compound, space group, case, functional, remark, result, measured
Zn6Te2S3Se, #25, -, PET-OMAD-S (machine-learned potential), -, volume 22.5 Å³/atom, -
MoFe3, #194, -, GGA-PBEsol, -, lattice constant a 5.051 Å; lattice constant c 4.048 Å, -
CoPd, #12, "(001) surface, 13.1 Å film", BLYP, -, net magnetic moment 1.11 μB/atom, -
rock-salt PbSe, -, "(001) surface, 9.3 Å film", r2SCAN meta-GGA, -, calculated band gap 1.07 eV, "bulk PbSe (Fm-3m): band gap 0.26 eV (295 K, optical absorption edge)"
ordered Zr0.5Ti0.5Ge, #166, "(11-20) surface, 5.7 Å film", PET-OMAD-S (machine-learned potential), -, surface energy 1.90 J/m2, -
TiO2, -, "slab cut parallel to the (100) plane, about 12 Å thick, with Se for the outermost O", HSEsol, -, ionization energy 7.17 eV, -
In5GaAs6, #8, -, MACE-MPA-0 (machine-learned potential), -, formation energy -0.26 eV/atom, -
BeTiCTe, #160, "neutral vacancy on the Be sublattice, 28-atom cell", GGA-PBEsol, -, density of states within about 0.4 eV of the Fermi level 0.462 states/eV per atom, -
Al4N3F3, #5, "(100) surface, 8.2 Å film", HSE06@PBE, -, calculated band gap 3.70 eV, -
K2PtC2, #164, "(11-20) surface, 10.2 Å film", GGA-PBEsol, -, ionization energy 2.40 eV, -
ordered Ta1.5Nb0.5O5, #6, "neutral vacancy on the O sublattice (site 2 of 10), 28-atom cell, from the pure elements", GGA-PBE, -, formation energy 5.51 eV, -
HfSnO4, #65, "neutral vacancy on the O sublattice (next to 1 Hf and 2 Sn), 24-atom cell", HSE06@PBE, -, calculated widest gap near the Fermi level 1.852 eV; calculated gap between filled and empty levels 1.852 eV, -
SnSi4C3Ge2, #156, "neutral vacancy on the C sublattice (site 2 of 3), 30-atom cell, from the pure elements", r2SCAN meta-GGA, -, formation energy 0.25 eV, -
PdAuSn2, -, "slab cut parallel to the (10-10) plane, about 15 Å thick, with Sb for the outermost Sn", GGA-PBEsol, doubtful, density of states within about 0.2 eV of the Fermi level 0.500 states/eV per atom, -
hcp Zn, #194, "(10-10) surface, 13.7 Å film", GGA-PBE, -, work function 4.21 eV, "Zn (P63/mmc): work function 4.3 eV (approximate value, photoelectric)"
Zr6MnTe2, #189, -, revPBE, -, net magnetic moment 0.18 μB/atom, -
WC-type TaAs, -, "(11-20) surface, 8.4 Å film", GGA-PBEsol, -, work function 4.36 eV, -
Pb2TeS, P4/mmm, -, WC, doubtful: the cell and its end members may not have kept one structure, energy of mixing from PbS and PbTe in the Fm-3m structure 91.49 meV/atom, -
zinc-blende GaSb, -, "(110) surface, 17.3 Å film", GGA-PBEsol, -, surface energy 0.57 J/m2, -
rock-salt HfN, #225, -, AM05, -, density of states within about 0.2 eV of the Fermi level 0.300 states/eV per atom; mean Fermi velocity 11.00 10⁵ m/s, -
orthorhombic W2C, -, "(010) surface, 12.1 Å film", GGA-PBE, -, work function 4.35 eV, W2C (phase not stated): work function 4.58 eV (thermionic emission)
Cu2S, I41/amd, under +0.75% of biaxial strain in the (001) plane, GGA-PBEsol, -, lattice constant a 6.906 Å; lattice constant c 3.723 Å, -
Ni2InSb, #31, -, SevenNet-0 (machine-learned potential), -, volume 16.6 Å³/atom, -
rhombohedral Ca3SiO5, -, "neutral vacancy on the O sublattice (site 2 of 9), 27-atom cell, from the pure elements", r2SCAN meta-GGA, -, formation energy 6.18 eV, -
CaMgO4, #14, -, GGA-PBE, doubtful: it includes the strain energy of another functional's geometry, formation energy -1.77 eV/atom, -
SnZnSSe, #160, "2D form, 1 layer", DFT-LDA, doubtful, ionization energy 5.65 eV, -
rock-salt LaSe, Fm-3m, "(001) surface, 18.3 Å film", BLYP, -, calculated band gap 0.00 eV, "bulk LaSe (NaCl type, Fm-3m): band gap 0 eV (a metal, no gap)"
SnSi4C5, P3m1, "B substituting for Si (site 3 of 4), 1 in 12", GFN1-xTB (tight binding), -, calculated widest gap near the Fermi level 1.715 eV; calculated gap between filled and empty levels 0.000 eV, -
BiSb3Se3Te3, #8, "neutral Sb antisite on the Se site (next to 3 Bi and 3 Sb), 30-atom cell", PBEsol+D3(BJ), doubtful, net spin moment of the cell 0.324 μB; largest spin moment on one atom 0.041 μB, -
Ta5NbFe7, #160, -, SevenNet-l3i5 (machine-learned potential), -, shear modulus (Hill average) 72.45 GPa; Young's modulus (Hill average) 195.1 GPa; highest zone-centre vibration of the computed cell 320.4 cm⁻¹; energy of mixing from Ta6Fe7 and Nb6Fe7 in the R-3m structure -5.219 meV/atom; Poisson's ratio (Hill average) 0.347; longitudinal speed of sound in a polycrystal 4.945 km/s, -
Sr2NCl, #166, "N-site O, under +1% of biaxial strain in the (0001) plane, 1 in 7", GGA-PBEsol, -, lattice constant a 3.892 Å; lattice constant c 20.55 Å; mean distance from the doped site to its 6 nearest neighbours 2.639 Å; change in volume per atom -1.023 %, -
CuPt-ordered Ga2PAs, R3m, "neutral P-on-Ga antisite (next to 1 As and 3 P), 28-atom cell, from the pure elements", r2SCAN meta-GGA, doubtful: it includes the strain energy of another functional's geometry, formation energy 2.97 eV, -